Calculated properties

With PET-MAD-S 1.6 (machine-learned potential), we obtain for hexagonal Li<sub>9</sub>Ge<sub>4</sub> (P6<sub>3</sub>/mmc, hexagonal) (remark: without LO-TO splitting) a top zone-centre optical mode of 422 cm^-1. Calculations on Br2InP2V (P-6m2) (uniaxial strain ε = -2% along [1-100]) with PBE+D3(BJ) yield a mean atomic volume of 22.6 Å³ per atom. Calculations on thortveitite-type indium pyrosilicate with PET-OMAD-S (machine-learned potential) (remark: without LO-TO splitting) yield a top zone-centre optical mode of 1126 cm^-1. Experiment gives it a highest zone-centre phonon of 1175 cm⁻¹ (infrared spectroscopy). With SevenNet-l3i5 (machine-learned potential), we obtain for monoclinic Mg<sub>2</sub>Cd<sub>3</sub>Hg<sub>3</sub>O<sub>8</sub> (Pm, monoclinic) an incompressibility of 89 GPa. Calculations on rhombohedral CsBe<sub>2</sub>BO<sub>3</sub>F<sub>2</sub> (R32, rhombohedral) with HSE06@PBE yield a theoretical band gap of 7.92 eV. Experimentally, it has an optical gap of 8.23 eV (UV absorption edge). Calculations on rhombohedral K<sub>5</sub>CuSb<sub>2</sub> (R-3m, rhombohedral) (ε<sub>biax</sub> = +1.2% in the (0001) plane) with GGA-PBEsol yield a mean atomic volume of 35.6 Å³ per atom. With r²SCAN, we obtain for monoclinic Ca<sub>2</sub>Si<sub>2</sub>AsP<sub>2</sub>Cl<sub>3</sub> (Cm, monoclinic) (remark: doubtful: it includes the strain energy of another functional's geometry) a formation energy from the elements of -0.93 eV atom⁻¹. With GGA-PBE, we obtain for tetragonal Li<sub>2</sub>PdH<sub>4</sub> (I4/mmm, tetragonal) (ε<sub>biax</sub> = +1.5% in the (001) plane) a mean atomic volume of 9.7 Å³ per atom. Calculations on WMoCo6 (P-6m2) with PET-OMat-S (machine-learned potential) yield an incompressibility of 242 GPa. With r²SCAN, we obtain for tetragonal Ni<sub>2</sub>InBi (P4mm, tetragonal) (under 16 GPa pressure) a mean atomic volume of 15.7 Å³ per atom. With AM05, we obtain for orthorhombic perovskite barium titanium oxide (ε<sub>biax</sub> = -2.4% in the (001) plane) a mean atomic volume of 12.4 Å³ per atom. When unstrained BaTiO3 (Amm2) is measured, the volume is 12.87 Å³/atom (diffraction). With LDA, we obtain for Al4Ga3As7 (R3m) (R3m order with 14% unlike pairs) (remark: doubtful: it includes the strain energy of another functional's geometry) a formation energy from the elements of -0.42 eV atom⁻¹. With PBE+U, we obtain for orthorhombic BaCrMnO<sub>4</sub> (Pmn2<sub>1</sub>, orthorhombic) a highest spin moment of any atom of 3.850 Bohr magnetons. With revPBE+SOC, we obtain for a nanosheet of germanium(II) sulfide (+0.75% uniaxial strain along the shortest lattice vector) a CBM depth below vacuum of 3.23 eV. Calculations on monoclinic Ga<sub>3</sub>AlP<sub>3</sub>As (Cm, monoclinic) with r²SCAN yield a harmonic average of the effective mass of holes over crystal directions of 0.233 m_e. With GGA-PBEsol, we obtain for InGa2ScN4 (P-42m) (+2% uniaxial strain along [100]) a lattice parameter c of 4.769 Å, a D<sub>calc</sub> of 5.635 g/cm^3, an average nearest-neighbor distance of 2.010 Å, a shortest N–X distance (X in the first shell) of 1.975 Å, a maximum first-shell bond length around nitrogen of 2.143 Å and an avg. transverse strain ε<sub>T</sub> of -0.763 %. With GGA-PBEsol, we obtain for CoPd2Si6 (Immm) (at 2.5 GPa) a DOS within ~0.2 eV of E<sub>F</sub> of 0.190 states/eV per atom. With AM05, we obtain for hcp cobalt metal (P6<sub>3</sub>/mmc, hexagonal) a transverse wave speed c<sub>T</sub> in a polycrystalline solid of 3.596 km/s and a Debye temperature from elastic constants of 549.0 K. In experiments on it, the transverse speed of sound is 3.04 km/s and the Debye temperature is 460 K (compiled low-temperature limit). Calculations on high tridymite (silicon(IV) oxide) (uniaxial strain ∥ [11-20]: -1.2%) with r²SCAN yield a mean atomic volume of 16.8 Å³ per atom. In experiments on unstrained SiO2 (P63/mmc), the volume is 15.23 Å³/atom (diffraction). Calculations on a sheet of NaSbSeTe (+1.2% uniaxial strain along a shortest lattice vector) with r2SCAN+D3(BJ) yield a CBM depth below vacuum of 4.41 eV. With rev-vdW-DF2, we obtain for trigonal SnMoS<sub>4</sub> (P3m1, trigonal) a mean atomic volume of 20.4 Å³ per atom. With PBE+U, we obtain for rhombohedral La<sub>2</sub>FeAlO<sub>6</sub> (R-3, rhombohedral) a net spin moment of 0.50 μB/atom. With GGA-PBE, we obtain for Ba2FeTaO6 (P4/mmm) (remark: not the ground state) a DOS within ~0.2 eV of E<sub>F</sub> of 0.238 states/eV per atom, a spin polarisation near the Fermi level of -55.97 % and a highest spin moment of any atom of 3.542 Bohr magnetons. Calculations on a nanosheet of ZrPtS<sub>2</sub>Se<sub>2</sub> (+1.5% uniaxial strain along the shortest lattice vector) with GGA-PBEsol (remark: doubtful) yield a VBM depth below vacuum of 5.83 eV.